Computed values

Nb2ReB2 [P4/mbm], (221) surface by r²SCAN => surface energy γ 3.40 J m-2
monoclinic V15RuP64 [C2, No. 5] by r²SCAN => volume per atom 16.6 Å3/atom
monoclinic Ta2Se (001) [C2/m, No. 12] by RPBE => H adsorption energy (RPBE) -0.01 eV, ΔE_OH* (RPBE) -0.83 eV, RPBE-calculated ΔE_ads(H) − ΔE_ads(OH) 0.82 eV
cubic Th4Ru7Ge6 [Im-3m, No. 229] by HSE06 => calculated Eg 0.00 eV
tetragonal Ba3In2O6 [I4/mmm, No. 139] by DD-RSH-CAM => calculated DD-RSH-CAM band gap 3.15 eV; vs lab value: band gap 2.8 eV (tetragonal, powder)
tetragonal Hf2GeSb3 [P-4m2, No. 115], ion: Hf, by: vacancy, directions: 1 by a learned potential (on structures that it relaxed and DFT didn't) => diffusion barrier of hafnium vacancies along the easiest route, computed with a machine-learning force field (MLFF) 3.40 eV
monoclinic Ca16OsSi7O32 [Cm, No. 8] by r²SCAN => volume per atom 13.9 Å3/atom
RbFe2P2 [I4/mmm], interstitial N by r²SCAN => binding energy of a single interstitial N atom -1.36 eV, relaxation volume Ω_rel of an interstitial nitrogen atom 10.7 Å3, change in total magnetization of the cell upon insertion of one N atom 1 μB
CuTaS3 [Pnma], (103) surface by r2SCAN+rVV10 => surface energy γ 0.43 J m-2
GaAl4Sb5 [Imm2], (010) surface by r2SCAN+rVV10 => semilocal EA 3.68 eV, ionization energy (IE) calculated with a semilocal XC functional 4.96 eV
orthorhombic Cu2SnTe3 [Imm2, No. 44] by r2SCAN+rVV10 => D_calc 6.16 g cm⁻³, energy above the convex hull of competing phases 18 meV atom⁻¹, atomisation energy per atom 3.36 eV atom⁻¹, density of states at the Fermi energy 0.07 per eV per atom; vs lab value: Cu2SnTe3 (cubic, F-43m): density 6.29 g/cm³ (X-ray density, X-ray diffraction)
Pr12Ni6In [Im-3] by r²SCAN => D_calc 6.89 g cm⁻³, energy above the convex hull of competing phases -11 meV atom⁻¹, density of states at the Fermi energy 0.85 per eV per atom
hexagonal Ti4SiC2 [P6_3/mmc, No. 194] by r²SCAN => volume per atom 13.0 Å3/atom
cubic TlIn26P27 [F-43m, No. 216] by DD-r2SCANH with spin-orbit coupling => calculated Eg 1.44 eV
Hf4ZrN4 [I4/m], (001) surface by r²SCAN => surface energy γ 1.68 J m-2
tetragonal Sc4TiCo5 [P4/mmm, No. 123] by r²SCAN => formation energy from the elements -0.32 eV atom⁻¹
orthorhombic VMnP2 [Pmc2_1, No. 26], non-spin-polarized by r²SCAN => bulk modulus B0 193 GPa
rhombohedral Mn3WO6 [R-3, No. 148] by r2SCAN+U, by a search for non-collinear orders => M_tot (noncollinear) 0.00 μB per formula unit
Mg2Cu3Zn [R-3m] by r²SCAN => magnetic moment 0.00 μB per atom
orthorhombic Ba3IrO5 [Immm, No. 71] by r²SCAN => magnetic moment 0.00 μB per atom
orthorhombic In11GaW12O48 [Cmmm, No. 65] by r2SCAN+U => D_calc 8.29 g cm⁻³, energy above the convex hull of competing phases 2 meV atom⁻¹
monoclinic Gd2HfB4 (001) [C2/m, No. 12] by RPBE => N adsorption energy (RPBE) -0.62 eV
monoclinic AsSe2 [C2, No. 5] by HSE06 => calculated Eg 1.64 eV
tetragonal CaMn2F6 [I4/mmm, No. 139] by r2SCAN+U => shear modulus of elasticity 34 GPa, Young modulus 92 GPa
tetragonal YScZr8N10 [P4/m, No. 83] by r²SCAN => shear modulus of elasticity 162 GPa, Young modulus 400 GPa
orthorhombic CaMn2O4 [Pbcm, No. 57] by r2SCAN+U => calculated smallest direct band-gap energy Eg,dir 2.26 eV
orthorhombic BaTm2O4 [Cmcm, No. 63], Zn at the Tm position (Zn_Tm) by the study of a defect (r2SCAN, against HSE06's band edges, with one trapped carrier's self-interaction removed) => defect formation energy at mid-gap under the most favorable growth conditions 0.56 eV, mid-gap defect formation energy minimised over sites and allowed chemical potentials 0.56 eV
orthorhombic Hf3CuN [Cmcm, No. 63] by r²SCAN => shear modulus of elasticity 93 GPa, Young modulus 236 GPa
Ca2FeReO6 [P21/c] by r²SCAN => D_calc 6.09 g cm⁻³, energy above the convex hull of competing phases -27 meV atom⁻¹, atomisation energy per atom 5.77 eV atom⁻¹, density of states at the Fermi energy 0.34 per eV per atom
scheelite hafnium germanate (001) by r²SCAN => adsorption energy of CO calculated with this run's functional -0.34 eV
rhombohedral Sc2Mg3Hg3 [R3m, No. 160] by r²SCAN => bulk modulus B0 68 GPa
orthorhombic AgNiF3 [Cmcm, No. 63] by r²SCAN => elongation of the equilibrium crystal shape 1.12, flatness of the Wulff construction 1.08, proportion of the equilibrium particle surface occupied by the dominant facet type 44 %, mean surface energy of the equilibrium morphology 0.63 J m-2, nanoparticle formation energy (size 5 nm) -1.763 eV atom⁻¹, sphericity of the Wulff shape 0.896